orthorhombic LiH<sub>2</sub>SeI (Pmma, No. 51) by DFT-HSE06 → computed maximum gap around the Fermi energy 4.403 eV, computed energy separation between the highest filled and lowest empty states 4.403 eV
orthorhombic ordered In<sub>0.5</sub>Al<sub>0.5</sub>P<sub>0.25</sub>As<sub>0.75</sub> (Amm2, No. 38), neutral Al on the P site, 32-atom simulation cell by DFT-HSE06 → computed maximum gap around the Fermi energy 0.607 eV, computed energy separation between the highest filled and lowest empty states 0.069 eV
monoclinic ordered Mg<sub>0.25</sub>Zn<sub>0.75</sub>O (Cc, No. 9) by DFT (LDA) → computed maximum gap around the Fermi energy 1.225 eV, computed energy separation between the highest filled and lowest empty states 1.225 eV [experimental value: Mg0.25Zn0.75O (alloy, wurtzite, P63mc): band gap = 3.8 eV (film, 300 K, optical absorption)]
orthorhombic Cu<sub>2</sub>CdGeS<sub>2</sub>Te<sub>2</sub> (Fmm2, No. 42) by DFT-HSE06 → computed maximum gap around the Fermi energy 0.831 eV, computed energy separation between the highest filled and lowest empty states 0.831 eV
orthorhombic Rb<sub>2</sub>CoSe<sub>2</sub> (Ibam, No. 72), neutral Co interstitial, 30-atom simulation cell by HISS (remark: not the ground state) → computed maximum gap around the Fermi energy 2.568 eV, computed energy separation between the highest filled and lowest empty states 2.568 eV, M<sub>tot</sub> per cell 19 μB, largest atomic spin magnetic moment 2.642 μB
monoclinic ordered Sn<sub>0.0625</sub>Ge<sub>0.0625</sub>Si<sub>0.875</sub> (Cm, No. 8) by DFT-HSE06 → computed maximum gap around the Fermi energy 0.328 eV, computed energy separation between the highest filled and lowest empty states 0.328 eV
monoclinic K<sub>2</sub>Y<sub>4</sub>Cu<sub>4</sub>Se<sub>9</sub> (C2/m, No. 12), neutral K vacancy, 38-atom simulation cell by DFT-HSE06 → computed maximum gap around the Fermi energy 1.674 eV, computed energy separation between the highest filled and lowest empty states 0.000 eV
rhombohedral SrGa<sub>2</sub>B<sub>2</sub>O<sub>7</sub> (R32, No. 155), Ge substitutional on B, sublattice concentration 1/8 by optPBE-vdW (remark: doubtful) → computed maximum gap around the Fermi energy 1.976 eV
monoclinic ordered Hf<sub>0.75</sub>Zr<sub>0.25</sub>S<sub>0.5</sub>Se<sub>1.5</sub> (Cm, No. 8), neutral Se vacancy (site 2 of 4), 36-atom simulation cell by r2SCAN+rVV10 → computed maximum gap around the Fermi energy 1.109 eV, computed energy separation between the highest filled and lowest empty states 0.000 eV
orthorhombic ordered Cd<sub>0.6</sub>Zn<sub>0.4</sub>S<sub>0.8</sub>Te<sub>0.2</sub> (Imm2, No. 44), neutral Zn vacancy (next to 2 S and 2 Te), 30-atom simulation cell by DFT (LDA) → computed maximum gap around the Fermi energy 0.473 eV, computed energy separation between the highest filled and lowest empty states 0.473 eV
monoclinic Mg<sub>2</sub>Hg<sub>3</sub>Zn<sub>2</sub>Te<sub>7</sub> (Cm, No. 8) by AM05 → computed maximum gap around the Fermi energy 0.663 eV, computed energy separation between the highest filled and lowest empty states 0.663 eV
rhombohedral CdGaSbSe (R3m, No. 160) by DFT-HSE06 → computed maximum gap around the Fermi energy 0.929 eV, computed energy separation between the highest filled and lowest empty states 0.929 eV
cubic Cs<sub>2</sub>SiH<sub>6</sub> (Fm-3m, No. 225) by DFT (LDA) → computed maximum gap around the Fermi energy 1.967 eV, computed energy separation between the highest filled and lowest empty states 1.967 eV
tetragonal Ba<sub>3</sub>In<sub>2</sub>O<sub>5</sub>Se (P4/mmm, No. 123), neutral Ba interstitial, 33-atom simulation cell by TPSSh → computed maximum gap around the Fermi energy 1.269 eV, computed energy separation between the highest filled and lowest empty states 0.668 eV
vacancy-ordered double perovskite cesium hexachlorozirconate, neutral Zr interstitial, 36-atom simulation cell by DFT-r2SCAN (remark: doubtful: the moment doesn't fit the electron count, so bands are partly filled on this k-mesh) → computed maximum gap around the Fermi energy 3.469 eV, computed energy separation between the highest filled and lowest empty states 0.000 eV [experimental value: Cs2ZrCl6 (Fm-3m): optical gap = 4.77 eV (nanostructure, UV-visible absorption onset)]
MnB2TiO6 (R-3), Al substituting for B, 12.5% Al by r2SCAN+SOC → computed maximum gap around the Fermi energy 1.676 eV, computed energy separation between the highest filled and lowest empty states 1.676 eV
SrBi2HfO6 (R3), neutral Li interstitial, 30-atom cell by DFT-r2SCAN → computed maximum gap around the Fermi energy 1.237 eV, computed energy separation between the highest filled and lowest empty states 0.717 eV
tetragonal Mg<sub>3</sub>Ga<sub>2</sub>Si<sub>3</sub>N<sub>8</sub> (P-4, No. 81) by B3PW91 → computed maximum gap around the Fermi energy 4.618 eV, computed energy separation between the highest filled and lowest empty states 4.618 eV
Hg3Zn2SeTe4 (Imm2), neutral Hg vacancy (site 2 of 3), 30-atom cell by PBEsol+D3(BJ) → computed maximum gap around the Fermi energy 0.339 eV, computed energy separation between the highest filled and lowest empty states 0.000 eV
tetragonal RbLiZnSe<sub>2</sub> (I-4m2, No. 119), As substitutional on Se, sublattice concentration 1/18 by DFT-PBEsol (remark: doubtful) → computed maximum gap around the Fermi energy 1.130 eV
cubic Ca<sub>2</sub>Nb<sub>2</sub>O<sub>7</sub> (calcium pyroniobate) (Fd-3m, No. 227), K substitutional on Nb, sublattice concentration 1/8 by DD-r2SCANH → computed maximum gap around the Fermi energy 2.342 eV, computed energy separation between the highest filled and lowest empty states 1.178 eV, M<sub>tot</sub> per cell 4 μB, largest atomic spin magnetic moment 0.823 μB [experimental value: undoped Ca2Nb2O7 (phase not stated): band gap = 4.3 eV (powder)]
alpha-strontium metatantalate, Ba substitutional on Sr, sublattice concentration 1/4 by DFT (LDA) → computed maximum gap around the Fermi energy 3.124 eV, computed energy separation between the highest filled and lowest empty states 3.124 eV [experimental value: undoped SrTa2O6 (Pnma): band gap = 4.4 eV (powder, diffuse-reflection absorption spectroscopy)]
AuAsS4 (P-1), neutral S vacancy (site 2 of 4), 36-atom cell by HSE06+D3(BJ) → computed maximum gap around the Fermi energy 1.684 eV, computed energy separation between the highest filled and lowest empty states 1.684 eV
trigonal Ga<sub>3</sub>Al<sub>19</sub>In<sub>2</sub>Sb<sub>24</sub> (P31m, No. 157), middle impurity pair by HISS → computed maximum gap around the Fermi energy 1.375 eV, computed energy separation between the highest filled and lowest empty states 1.375 eV